{"compound": "Al₃GaIn₂P₆", "space_group": "P3m1, no. 156", "method": "DFT (LDA)", "remark": "doubtful: it includes the strain energy of another functional's geometry", "formation energy from the elements [eV per atom]": -0.40}
{"compound": "Cu₂Ni", "space_group": "P6̄2m, no. 189", "method": "DFT-HSE06", "V/N [Å³ per atom]": 11.5}
{"compound": "In₅P₃AsSb", "space_group": "Cm, no. 8", "method": "DFT-r2SCAN", "remark": "without LO-TO splitting", "highest Γ-point phonon frequency [cm⁻¹]": 324}
{"compound": "rhombohedral divanadium trioxide", "method": "DFT-r2SCAN", "V/N [Å³ per atom]": 10.0, "lab value": "volume = 9.88 Å³/atom (diffraction)"}